Aurivillius-phase PbBi2Nb2O9 (Cmc21): theory against experiment

Volume. Experiment gives 13.76 Å³/atom (diffraction) and 13.79 Å³/atom (diffraction). Calculations give 14.09 Å³/atom with DFT (r2SCAN) and 14.21 Å³/atom with hybrid DFT (HSE06).

Band gap. Experiment gives 2.88 eV (optical gap, at an unstated temperature, by diffuse reflectance, on a powder). Calculations give 2.72 eV with DFT (r2SCAN), 3.45 eV with hybrid DFT (HSE06) and 3.74 eV with DD-r²SCANH with spin-orbit coupling.

Static dielectric constant. Measurements give 170 (ceramic, 298 K, small-signal, approximate). Calculations give 84.6 with DFT (r2SCAN).